Computed values

| crystal | symmetry | system | measured | functional | remark | computed energy gap [eV] |
|---|---|---|---|---|---|---|
| orthorhombic CuGeO3 | Pmma | -0.5% biaxial strain in the (001) plane | unstrained CuGeO3 (Pmma): optical gap 3.5 eV (roughly, at an unstated temperature, from the absorption edge) | PBEsol+SOC | not the ground state | 0.00 |
| orthorhombic AlCd2NO2 | Cmc2_1 | - | - | DD-r2SCANH | - | 2.54 |